DFT results

Crystal, Symmetry, System, Functional, Remark, Calculated Eg [eV], expt.
BaCrO4, Pnma, on the r2SCAN structure, CAM-B3LYP, -, 7.58, band gap 2.63 eV
ThSi2-type BaGe2, I41/amd, -, r²SCAN-L, -, 0.00, "BaGe2 (orthorhombic, Pnma): band gap 1.0 eV"
Tl2CeP2S7, #14, on the r2SCAN+rVV10 structure, PBE0, -, 3.82, -
LaCuOS, P4/nmm, -, HSE06+D3, -, 2.88, optical gap 3.1 eV (reflectivity)
NaBa4Sb3O12, #229, -, HSEsol, -, 3.85, -
chalcopyrite TlCuSe2, -, on the r2SCAN structure, HISS, -, 0.00, -
Rb2AgVS4, Fddd, -, PBE0, -, 3.14, -
skutterudite cobalt triantimonide, -, -, vdW-DF3-opt2, -, 0.15, "band gap 0.04 eV (from Shubnikov-de Haas data, p-type)"
AgNbO3, Pbcm, on the r2SCAN structure, GLLB-SC, -, 4.43, "optical gap 2.8 eV (roughly, at an unstated temperature, by optical absorption, on a polycrystal)"
spinel manganese ferrite, #227, -, vdW-DF-cx, -, 0.00, "MnFe2O4 (Fd-3m): optical gap 1.5 eV (nanostructure, 6 nm, diffuse reflectance)"
SmBiW2O9, Pnma, -, PBE0, 4f levels left out, 5.12, -
α-manganese molybdate, -, -, PBE0, -, 4.57, -
Sr-åkermanite (strontium magnesium disilicate), -, -, HSE06, -, 6.31, "optical gap 7.0 eV (roughly, between 10 K and room temperature, from the excitation spectra of Eu²⁺)"
AgTe, #62, -, HSE06, -, 0.82, band gap 0.73 eV (orthorhombic)
cerussite (lead carbonate), -, -, RPBE, -, 3.41, band gap 4.4 eV
lead fluoride, #225, -, revPBE, -, 4.51, band gap 5.0 eV (cubic)
gallium tribromide, #14, -, revPBE, it relaxed far from the starting structure, 3.62, -
BiTeI, P3m1, on the r2SCAN+rVV10 structure, evGW0, -, 1.91, band gap 0.38 eV
antifluorite potassium selenide, -, on the r2SCAN+rVV10 structure, LC-ωPBE, -, 7.73, -
Rb3Sb2Br9, P-3m1, on the r2SCAN+rVV10 structure, G0W0@r²SCAN, -, 3.13, optical gap 2.48 eV
malayaite (CaSnSiO5), -, -, r²SCAN+D4, -, 4.32, -
Ga4SnSe7, #7, -, r2SCAN, -, 2.09, "band gap 2.55 eV (monoclinic, single crystal)"
cubic thallium(III) oxide, -, -, rVV10, -, 0.00, band gap 1.6 eV (avicennite)
CrOCl, Pmmn, on the r2SCAN+U+rVV10 structure, mTASK, -, 1.50, band gap 3.2 eV
BiVO2(SeO3)2, #14, -, HSE06, it relaxed far from the starting structure, 3.89, -
rocksalt barium sulfide, #225, -, HSEsol, -, 2.96, "band gap 3.78 eV (rock salt, indirect)"
palladium ditelluride, #164, -, PBE, -, 0.00, "band gap 0 eV (C6, a metal, no gap)"
Li2WO3(TeO3), #14, on the r2SCAN structure, DD-RSH-CAM with spin-orbit coupling, -, 6.09, -
Li2ZnGe, F-43m, -, HSE06, -, 0.35, -
lithium metasilicate, #36, on the r2SCAN structure, LC-ωPBE, -, 12.84, -
green phase Y211, -, -, r²SCANh, -, 3.03, -
chernovite (yttrium arsenate), -, -, HSE06, -, 6.28, -